orthorhombic ordered Sn0.5Ge0.5O2 (space group Pmn2_1, no. 31), V_Ge (q = 0), 24-atom host supercell by LDA → total spin magnetic moment of the cell 3.939 μ_B, maximum atom-resolved spin moment 0.605 μ_B
trigonal ordered In0.5Ga0.5P0.5Sb0.5(11-20) (space group P3m1, no. 156), slab thickness = 4.3 Å by PBE → surface energy σ 0.19 J/m²
hexagonal zinc telluride(10-10) (space group P6_3mc, no. 186), slab thickness = 3.8 Å by PW91 → valence band maximum below the vacuum level 5.48 eV [experiment: ZnTe (F-43m): ionisation energy 5.79 eV]
LiNiOS (space group R3m) by PBE → E_f -0.95 eV/atom
orthorhombic LiNb2O5(010) (space group Pmmn, no. 59), slab thickness = 12.1 Å by r2SCAN → surface energy σ 0.92 J/m²
orthorhombic germanium(II) sulfide (space group Pnma, no. 62), nanosheet, N = 3 layers by LDA → calculated VBM–CBM gap 0.97 eV [experiment: GeS (Pnma): band gap 1.6 eV (nanostructure, 60 layers, absorption edge)]
TiO2 (titanium(IV) oxide), (101)-oriented slab, thickness of about 10 Å, with substitution of the outermost O by S by LDA → calculated smallest valence-to-conduction band gap at the same k-point 1.554 eV
monoclinic BRbS3 (space group P2_1/c, no. 14) by r2SCAN → mean atomic volume 23.9 Å³ per atom [experiment: volume 23.33 Å³/atom (diffraction)]
monoclinic CoNiSi2(001) (space group P2_1, no. 4), slab thickness = 13.4 Å by SevenNet-0 (machine-learned potential) → surface energy σ 0.91 J/m²
CuPt-type In0.5Al0.5P(11-20), slab thickness = 8.1 Å by PBE → conduction band minimum below the vacuum level 4.03 eV
SnGeBi4Te8 (space group C2/m), sheet, 1 layer by HSE06 → calculated smallest valence-to-conduction band gap at the same k-point 1.313 eV
tetragonal BrCaPSr(110) (space group P4/mmm, no. 123), slab thickness = 12.3 Å by PBE → valence band maximum below the vacuum level 3.34 eV
BaSi (barium monosilicide), (100)-oriented slab, thickness of about 8 Å, with substitution of the outermost Ba by Y by PBE → electronic density of states near the Fermi level (within about 0.2 eV) 1.079 states/eV per atom
rhombohedral CdS3Sn (space group R32, no. 155), Sb_Sn, sublattice concentration 1/6 by PBEsol → substitutional energy 0.89 eV
tetragonal Al2Pd3(110) (space group I4/mmm, no. 139), slab thickness = 8.7 Å by PBE → surface energy σ 1.25 J/m²
tetragonal C3HfTa2 (space group I4/mmm, no. 139), O_C (next to 4 Hf and 2 Ta), sublattice concentration 1/15 by PBEsol → substitutional energy -3.29 eV
monoclinic Na2HPO4 (dibasic sodium phosphate) (space group P2_1, no. 4), Cl_O (site 4 of 4), sublattice concentration 1/16 by r2SCAN (remark: doubtful: a label or description may not fit the structure that was computed) → mean nearest-neighbor distance dNN of the dopant site 2.571 Å
rhombohedral ordered Y2Hf1.5Zr0.5O7 (space group R-3m, no. 166) by PBE → energy of mixing ΔE_mix (reference states: Y2Hf2O7 and Y2Zr2O7, both in space group Fd-3m) 0.193 meV atom⁻¹
anatase-type SnO2 (space group I41/amd), (001) surface, 10.4 Å film by HSE06 (remark: doubtful: the step to a band edge, which was taken from another method's bands, may not hold here) → valence band maximum below the vacuum level 7.53 eV [experiment: SnO2 (rutile, P42/mnm): ionisation energy 8.5 eV]
orthorhombic Si2N2O (disilicon dinitride oxide) (space group Cmc2_1, no. 36) by PBE → calculated smallest valence-to-conduction band gap at the same k-point 5.052 eV
Al5Ga3Te4Se4, sheet by PBEsol → mean nearest-neighbor separation 2.519 Å, z_max − z_min of the atomic positions 4.976 Å, lattice parameter a 7.795 Å, unit-cell parameter b 13.51 Å, mean bond length at the Ga site for 4-fold coordination 2.580 Å, mean bond length at the Al site for 4-fold coordination 2.532 Å
monoclinic ordered GeS0.2Te0.8(010) (space group Cm, no. 8), slab thickness = 8.1 Å by LDA (remark: doubtful) → calculated smallest valence-to-conduction band gap at the same k-point 0.578 eV
La3InN (space group P4/mmm), Bi substituting for In, under -1.2% of biaxial strain in the (001) plane, 25% Bi by rSCAN → electronic density of states near the Fermi level (within about 0.4 eV) 0.505 states/eV per atom
GdFeO3-type monostrontium ruthenate by r2SCAN → electronic density of states near the Fermi level (within about 0.4 eV) 0.290 states/eV per atom, spin polarization near EF -89.26 %
tetragonal germanium(IV) oxide by revPBE+D3(BJ) → calculated smallest valence-to-conduction band gap at the same k-point 1.694 eV [experiment: band gap 4.68 eV (rutile)]
Sn2PbSeTe2 (space group P3m1), (11-20) surface, 8.8 Å film by PET-OMat-S (machine-learned potential) → surface energy σ 0.18 J/m²
GeSiO4 (space group P-421m), (100) surface, 6.5 Å film by LDA → valence band maximum below the vacuum level 8.87 eV
body-centered cubic columbium, W_Nb, sublattice concentration 1/32 by PBE → lattice parameter a 3.303 Å, ⟨dNN⟩ (dopant site, 8-fold coordination) 2.826 Å, ΔV/V (per-atom volumes) -0.439 %
beta-ruthenium tetraphosphide (space group P-1, no. 2), Co_Ru (site 1 of 2), sublattice concentration 1/6 by PBEsol → total spin magnetic moment of the cell 1 μ_B, maximum atom-resolved spin moment 0.556 μ_B
orthorhombic Si2Sn(010) (space group Imm2, no. 44), 12.4 Å thick hydrogen-passivated film by PBEsol → conduction band minimum below the vacuum level 3.91 eV
tetragonal SrFe2As2 (strontium iron arsenide) (space group I4/mmm, no. 139) by PBEsol (remark: doubtful) → electronic density of states near the Fermi level (within about 0.2 eV) 0.655 states/eV per atom
cubic HfSiO4 (hafnium(IV) silicate) (space group F-43m, no. 216), (110)-oriented surface, slab thickness = 5.8 Å by HSE06@PBE → calculated VBM–CBM gap 6.32 eV [experiment: bulk HfSiO4 (amorphous): band gap 6.0 eV]